We ran r²SCAN-L on monoclinic TlGaSe2 in C2/c and found that its average volume per atom is 29.1 Å3/atom. In the lab, TlGaSe2 (C2/c) shows a volume of 28.00 Å³/atom (diffraction).

We ran BEEF-vdW on Cd4As2I3 in Pa-3 and found that its average volume per atom is 33.6 Å3/atom. As measured, Cd4As2I3 (Pa-3) has a volume of 30.46 Å³/atom (diffraction).

When Ag2WO4 in Pnn2 is calculated with DFT-LDA, the average volume per atom is 12.5 Å3/atom.

When CsCl-type TmZn is calculated with GGA-PBE, the average volume per atom is 21.8 Å3/atom. In the lab, TmZn (Pm-3m) shows a volume of 21.70 Å³/atom (diffraction).